Compound, Symmetry, System, Theory, Remark, Result, expt.
InGa₂As₃ (indium gallium arsenide), P3m1, "(11-20) surface, slab thickness = 8.4 Å", PBE, -, surface formation energy 0.5 J/m², -
Zn₃Mg₃S₅Se, P3m1, "neutral vacant Zn site (VZn) (next to 4 S), 36 atoms per supercell", r2SCAN, "doubtful: the moment doesn't fit the electron count, so bands are partly filled on this k-mesh", total spin magnetic moment of the cell 1.847 μ_B; maximum local spin moment 0.266 μ_B, -
MoReSe₄ (molybdenum rhenium selenide), Cm, -, PBE+D3(BJ), -, DOS near EF (about ±0.2 eV) 0.412 states/eV per atom, -
beta-gallium selenide, P6₃/mmc, "ultrathin sheet, number of layers: 2", PBEsol+D3(BJ), -, E_vac − E_VBM 5.5 eV, GaSe (P-6m2): ionisation energy 5.4 eV (ultraviolet photoemission in ultrahigh vacuum)